Ba3HfSn2O9 (space group Cmmm) by LAK (remark: doubtful) => hole effective mass (harmonic mean over directions) 1.169 m0
2H-CuAlO2 (space group P63/mmc) by rigid-ion Morse (force field) => average volume per atom 10 Å³/atom; vs measured: volume 9.99 Å³/atom (diffraction)
In4PAs2Sb (space group Cm) by r2SCAN => E_f -0.3 eV/atom
Co4GeSi3 (space group R3), +2% uniaxial strain along [11-20] by SCAN => calculated Eg 0.0 eV
ReAl (space group P4/mmm), on the lattice of MnAl by PET-OMat-S (machine-learned potential) => elastic tensor component C11 325.2 GPa, elastic tensor component C12 327.9 GPa, elastic tensor component C13 323.2 GPa, elastic tensor component C33 142.6 GPa, elastic tensor component C44 141.0 GPa
Na3Cl2Br (space group I4/mmm), (110) biaxial strain, ε = +2% by PBE => energy difference ΔE with respect to the unstrained lattice 2.149 meV/atom, average in-plane stress (σxx + σyy)/2 (tensile > 0) 0.844 GPa
ZrPtS2Se2 (space group P-3m1) by rev-vdW-DF2 => average volume per atom 22 Å³/atom
ordered Ta0.25Nb0.75C (space group Pmmm) by PBEsol => E_f -0.6 eV/atom
TiNbO4 (space group Pmn21), +2.4% biaxial strain in the (100) plane, other dimensions held by PBEsol => mean density of states in a window of roughly ±0.4 eV centred on EF 0.416 states/eV per atom, energy difference ΔE with respect to the unstrained lattice 17.73 meV/atom, average in-plane stress (σxx + σyy)/2 (tensile > 0) 10.46 GPa
ordered Hf0.4Ti0.6N (space group I4/mmm) by r2SCAN => mean density of states in a window of roughly ±0.2 eV centred on EF 0.402 states/eV per atom
HfVN2 (space group P-6m2) by PBE => mean density of states in a window of roughly ±0.2 eV centred on EF 0.459 states/eV per atom, average Fermi velocity 3.179 10⁵ m/s
Ni2AgCu (space group Fm-3m) by EAM (force field) (remark: without LO-TO splitting) => top zone-centre optical mode 221 cm⁻¹
ordered TlCl0.5I0.5 (space group P4/mmm) by rSCAN => calculated Eg 2.0 eV
Mg2ScAl3O8 (space group R-3m) by rigid-ion Morse (force field) => lowest zone-centre optic mode frequency (negative when imaginary) 191.0 cm⁻¹
YGa2Al2N5 (space group Cm) by PET-OMAD-S+D3(BJ) (machine-learned potential) => G_VRH 143.9 GPa, VRH-averaged elastic modulus E 350.3 GPa, Poisson's ratio (Hill) 0.217, polycrystalline longitudinal elastic wave velocity vl 8.171 km/s, speed of sound (shear waves, polycrystal) 4.909 km/s, Debye temperature from elastic wave velocities 755.4 K
HgMn2O4 (space group Fddd) by PBE+U => average volume per atom 13 Å³/atom
Sc7Cl10 (space group C2/m), -1.5% biaxial strain in the (001) plane, other dimensions held by PBEsol => mean density of states in a window of roughly ±0.4 eV centred on EF 0.552 states/eV per atom, energy difference ΔE with respect to the unstrained lattice 2.093 meV/atom, average in-plane stress (σxx + σyy)/2 (tensile > 0) -0.973 GPa
CdTe (space group P6222) by PET-OMAD-S (machine-learned potential) => lowest zone-centre optic mode frequency (negative when imaginary) 18.90 cm⁻¹
matlockite (PbFCl), under 2 GPa by PBE (remark: doubtful) => hole effective mass (harmonic mean over directions) 0.877 m0
Y3Ni6Si2 (space group Im-3m), +2.4% strain applied along the [111] axis by PBEsol => calculated Eg 0.0 eV
RbMg4YAs4 (space group P2/m) by PBEsol => average volume per atom 24 Å³/atom
TiSTe (space group R3m), under 2 GPa by LDA => average volume per atom 21 Å³/atom
ZrN (space group P63/mmc), +2.25% shear strain between [11-20] and [0001] by LDA => mean density of states in a window of roughly ±0.2 eV centred on EF 0.272 states/eV per atom, energy difference ΔE with respect to the unstrained lattice 2.393 meV/atom, tangential stress 3.010 GPa
HfNb2MoN4 (space group P2/m) by PBEsol => average volume per atom 11 Å³/atom